Simulation summary

When α-Sc is calculated with PW91 (remark: without LO-TO splitting), the highest zone-center phonon is 226 cm⁻¹. Experiment gives it a highest zone-centre phonon of 230.5 cm⁻¹ (inelastic neutron scattering).

We ran DFT (LDA) on Sc2AlN3 (I4/mmm) (remark: doubtful: the gap is so narrow that the bands may be crossed or inverted) and found that its calculated smallest direct gap is 0.248 eV.